DFT results

[r2SCAN] KSbP2S6(10-1) surface (P21): VBM depth below vacuum = 6.27 eV
[r2SCAN] MgIn2SiP4(102) surface (I-42m): VBM depth below vacuum = 5.54 eV
[the Boltzmann equation for a metal (on r²SCAN's electron-phonon coupling, with PBEsol's spin-orbit correction)] Ge2Te3 (P-31m): electron λ_mfp (300 K, r2SCAN, any SOC correction applied) = 4.8 nm, phonon-limited electrical resistivity at room temperature (r2SCAN, including any spin-orbit correction) = 114.88 uOhm cm, ρ(300 K) for 8 nm × 8 nm wire (r2SCAN, SOC-corrected where applicable) = 143.1 uOhm cm, τ_Drude (300 K, r2SCAN, SOC-corrected where applicable) = 7.8 fs, electrical resistivity anisotropy ratio (max/min) = 1.89, e-ph-limited resistivity at room temperature, minimised over current direction = 96.81 uOhm cm
[r2SCAN] Be2ZrGeN4(103) surface (I-42m): E_surf = 1.89 J/m²
[r²SCAN+rVV10] Bi5Pd2Ge3Sb5O30 (C2): atomic volume = 12.8 Å^3/atom
[HSE06+D3] TiCl2 (P63/mmc): formation energy = -1.76 eV per atom; vs experimental value: TiCl2 (CdI2 type, P-3m1): formation enthalpy -123.2 kcal/mol (298 K)
[Boltzmann equation in r²SCAN+rVV10] Ba2CeThAs4 (Imma), temperature: 300: directionally averaged lattice thermal conductivity κ_L at room temperature from the r2SCAN phonon BTE = 5.61 W m⁻¹ K⁻¹, lattice contribution to the thermal conductivity along the least conducting axis at room temperature, calculated by solving the BTE with the r²SCAN functional = 5.25 W m⁻¹ K⁻¹, κ_L anisotropy (max/min) at room temperature from the r²SCAN phonon BTE = 1.17, ⟨Γ/ω⟩ (phonon BTE, r2SCAN, 300 K) = 0.66 %, off-diagonal fraction κ_OD/κ_L at room temperature (BTE, r2SCAN) = 2.49 %
[r²SCAN+U, with HSE06's ε∞] perovskite CdVO3 (Pnma): total (electronic + ionic) dielectric constant = 85.2
[HSE06] CuCrS2 (P63mc): calculated VBM–CBM gap = 1.45 eV; vs experimental value: CuCrS2 (R3m): band gap 0.83 eV (nanostructure, UV-vis-NIR absorption)
[r²SCAN+U] FeMoO3 (R-3) (remark: without LO-TO splitting): highest Γ-point phonon frequency = 652 cm-1
[r²SCAN+rVV10] Ni4Bi3(111) surface (Cmcm), spin-restricted: work function = 4.08 eV
[PBEsol] ordered Hf0.5Zr0.5Al3 (I4mm): shear modulus of elasticity = 87 GPa, elastic modulus (E) = 207 GPa